Simulation summary

Q: What does GGA-PBE give for the (100) HfMoSi surface (space group #62) (thickness t = 13.8 Å)?
A: The density of states within about 0.2 eV of the Fermi level is 0.530 states/eV per atom.

Q: What does GGA-PBEsol give for the (110) zinc-blende gallium(III) antimonide surface (thickness t = 8.6 Å)?
A: The mean distance to the nearest neighbour is 2.639 Å, the distance between the film's outermost nuclei is 7.083 Å and the shortest distance between two atoms is 2.627 Å.

Task: estimate the GGA-PBEsol result for a neutral C-on-N antisite (site 1 of 2) in Ta6CN2 (space group P312) (27-atom cell).
Answer: density of states within about 0.4 eV of the Fermi level 0.311 states/eV per atom

Task: estimate the GGA-PBE result for the (001) surface of NiO (space group Fm-3m) (8.4 Å film) (remark: not the ground state).
Answer: magnetic moment 0.88 μB/atom

Q: What does SevenNet-l3i5 (machine-learned potential) give for the (010) alpha-bismuth sesquioxide surface (space group #14) (thickness t = 8.1 Å)?
A: The surface energy is 0.25 J/m2.

Q: What does GGA-PBE give for the (100) surface plane of ZnSnO$_3$ (zinc tin trioxide) (space group #12) (thickness t = 6.3 Å)?
A: The ionization potential is 6.21 eV.

Q: What does GGA-PBEsol give for the (100) Cu$_2$Ge$_2$Th surface (space group #139) (thickness t = 6.2 Å)?
A: The work function is 4.26 eV.

Q: What does PET-OMat-S (machine-learned potential) give for the (100) Ir$_2$NiSi$_6$ surface (space group #139) (thickness t = 7.9 Å)?
A: The surface energy is 1.28 J/m2.

Task: estimate the r²SCAN result for the (11$\bar{2}$0) PbSe$_2$Sn surface (space group #166) (thickness t = 8.7 Å).
Answer: calculated band gap 1.11 eV

Q: What does GGA-PBE give for a neutral vacancy on the O sublattice (site 1 of 6) in Hf$_3$O$_8$Zr (space group #38) (24-site supercell)?
A: The largest shift of a host atom is 0.109 Å.

Task: estimate the SCAN result for the (110) BiCoZr surface (space group #216) (thickness t = 4.4 Å).
Answer: ionization potential 4.03 eV

Task: estimate the GGA-PBE result for the (001) surface of WMo2Si6 (space group C222) (19.7 Å film) (remark: doubtful: it includes the strain energy of another functional's geometry).
Answer: surface energy 1.93 J/m2

Q: What does GGA-PBE give for hexagonal cadmium monosulfide?
A: The calculated band gap is 1.25 eV.
As measured, it has a band gap of 2.4 eV (bulk).

Q: What does LDA give for a (010) film of AuSe (about 8 Å thick)?
A: The work function is 5.24 eV.

Q: What does BLYP give for Hf substituting for Zr (site 3 of 3) in Zr5C2N3 (space group R-3m) (6.67% Hf)?
A: The density of states within about 0.4 eV of the Fermi level is 0.261 states/eV per atom.

Q: What does HSE03 give for GeRu$_2$Si (space group #4) (remark: doubtful: the step to a band edge, which was taken from another method's bands, may not hold here)?
A: The calculated band gap is 0.46 eV.
When RuSi0.5Ge0.5 (alloy, P213) is measured, the band gap is 0.2 eV (electrical transport).

Task: estimate the GGA-PBE result for a neutral Se vacancy in a sheet of WSSe (36-atom cell) (remark: doubtful).
Answer: electron affinity 4.58 eV

Q: What does r2SCAN+rVV10 give for a free-standing 2D crystal of S$_3$SeW$_2$ (space group #8) (2 monolayers)?
A: The hole mass (harmonic mean over directions) is 0.977 m_e.

Task: estimate the GGA-PBE result for Ge substituting for As (next to 4 Ga) in Ga2AlNAs2 (space group Imm2) (1 in 10).
Answer: lattice constant a 3.662 Å, lattice constant b 3.866 Å, lattice constant c 15.89 Å, mean distance from the doped site to its 4 nearest neighbours 2.413 Å and change in volume per atom 0.209 %

Task: estimate the optB88-vdW result for a Br-for-Te substitution in ClLaTe (space group #62) (12.5% Br-doped).
Answer: calculated widest gap near the Fermi level 0.967 eV and calculated gap between filled and empty levels 0.000 eV

Q: What does GGA-PBE give for a neutral vacancy on the B sublattice in calcite-type gallium orthoborate (40-site supercell)?
A: The net spin moment of the cell is 3 μB and the largest spin moment on one atom is 0.883 μB.

Q: What does PET-MAD-S 1.6 (machine-learned potential) give for Cu$_3$Rh (space group #221)?
A: The volume is 12.2 Å³/atom.

Task: estimate the GGA-PBEsol result for the (010) HgMg$_2$Se$_4$Zn surface (space group #8) (thickness t = 8.4 Å).
Answer: surface energy 0.33 J/m2

Task: estimate the GGA-PBE result for a Ga-for-Si substitution (site 3 of 5) in C$_4$Ge$_2$Si$_5$Sn (space group #156) (5% Ga-doped).
Answer: density of states within about 0.4 eV of the Fermi level 0.120 states/eV per atom

Q: What does GGA-PBE give for the (100) surface of Sn2SSe (space group Pmn21) (6.2 Å film)?
A: The mean distance to the nearest neighbour is 2.571 Å, the distance between the film's outermost nuclei is 3.975 Å and the shortest distance between two atoms is 2.418 Å.

Task: estimate the MACE-MPA-0 (machine-learned potential) result for the (100) C$_2$GeSi$_3$ surface (space group #119) (thickness t = 9.8 Å).
Answer: surface energy 1.47 J/m2

Q: What does r2SCAN+rVV10 give for the neutral O self-interstitial in ilmenite-type MnNiO$_3$ (40-site supercell)?
A: The calculated widest gap near the Fermi level is 1.532 eV and the calculated gap between filled and empty levels is 1.532 eV.
As measured, MnNiO3 (rhombohedral, R-3) has a band gap of 2.2 eV (nanostructure, UV-visible absorption).

Task: estimate the HSE06 result for the (010) surface plane of Si$_2$N$_2$O (disilicon dinitride oxide) (space group #36) (thickness t = 5.5 Å).
Answer: calculated smallest direct gap 4.071 eV

Q: What does PET-MAD-S 1.6+D3(BJ) (machine-learned potential) give for the (100) tetragonal hafnium(IV) oxide surface (thickness t = 3.6 Å)?
A: The surface energy is 1.32 J/m2.

Task: estimate the PET-OMAD-S (machine-learned potential) result for the (110) PdPtS$_2$ surface (space group #25) (thickness t = 9.0 Å).
Answer: surface energy 0.88 J/m2

Task: estimate the GGA-PBEsol result for a Fe-for-Ti substitution in a sheet of SSeTi (14.3% Fe-doped).
Answer: height between the outermost atoms 3.140 Å, mean distance from the doped site to its 6 nearest neighbours 2.358 Å and change in area per atom -2.909 %

Task: estimate the r²SCAN result for Lu substituting for Zr (site 2 of 6) in YTiZr2 (space group P3m1) (16.7% Lu).
Answer: density of states within about 0.4 eV of the Fermi level 1.181 states/eV per atom